Compound  Space group  System  Functional  Remark  Theoretical VBM–CBM gap [eV]  experimental value
AuAlO2  R-3m  -  revPBE+D3(BJ)  -  0.00  -
Cu12As4S13  I-43m  +1% isotropic strain within the (001) plane  PBE  -  0.00  Cu12As4S13 (I-43m): band gap = 1.75 eV (nanostructure)
Ge5S2Se3  C2/m  at 1 GPa  HSE06@PBE  doubtful: the step to a band edge, which was taken from another method's bands, may not hold here  0.00  -
SnGe3Se3Te  Pm  -1.5% biaxial strain in the (001) plane  LDA  doubtful: the gap is so narrow that the bands may be crossed or inverted  0.13  -
ordered ZnSe0.5Te0.5  P3m1  -1.5% isotropic strain within the (11-20) plane  PBEsol+U  -  0.76  unstrained ZnSe0.5Te0.5 (alloy, F-43m): band gap = 2.12 eV
Sr3Pb3Nb4S16  C2/m  -  PBEsol  -  1.52  -
NbGaC2  P-3m1  -  PBEsol  -  0.00  -
ordered Zr0.5Ti0.5Mo2N3  P-3m1  -  LDA  -  0.00  -
PbSnI6  -  ultrathin sheet  HSE06+D3(BJ)  -  1.61  -
GaBiO4  P3121  -3% isotropic strain within the (0001) plane  PW91  -  0.95  -
LiH2OCl  Cmcm  -  HSE06  -  7.18  -
CoAl2O4 spinel  -  -  LDA  -  0.55  CoAl2O4 (Fd-3m): band gap = 3.9 eV (powder, nanostructure, diffuse reflectance)
ordered Cd0.25Zn0.75O  -  ultrathin sheet  HSE06@PBE  -  2.61  -
GaAl2B3N6  Amm2  -  PBE+D3(BJ)  -  3.08  -
ordered Hf0.5Ti0.5O2  Pmmm  -1% isotropic strain within the (001) plane  PBEsol  -  1.94  Hf0.5Ti0.5O2 (orthorhombic, Pbcn): optical gap = 3.42 eV (film, as deposited, indirect allowed transition, XPS Hf:Ti 0.48:0.52, optical absorption)
ordered WS0.5Se1.5  P-3m1  -  HSE06  -  1.11  -
bulk Janus 3R-MoSSe  -  -  GW (G0W0 from PBE)  -  0.96  MoSSe (P3m1): optical gap = 1.68 eV (film, 1 layer, photoluminescence)
ScAs  F-43m  -  PBE  -  1.57  ScAs (Fm-3m): band gap = 0 eV (metallic, no gap)
La2TiScO6  P4/mmm  -  WC  -  0.00  -
ordered K0.5Rb0.5AuO2  Amm2  -2% isotropic strain within the (001) plane  HSE06@PBE  -  3.26  -
ordered V5Sn1.5Si1.5  P-62m  -3.6% isotropic strain within the (10-10) plane  PBEsol  -  0.00  -
ordered Sc0.5In0.5N  P3m1  -2% isotropic strain within the (0001) plane  PBEsol  -  1.44  -
L10 AgAu  P4/mmm  +2% uniaxial strain along [100]  PBEsol  -  0.00  -
TaAl3  I4/mmm  lattice fixed to that of HfAl3  PBEsol  -  0.00  unstrained TaAl3 (I4/mmm): band gap = 0 eV (metallic, no gap)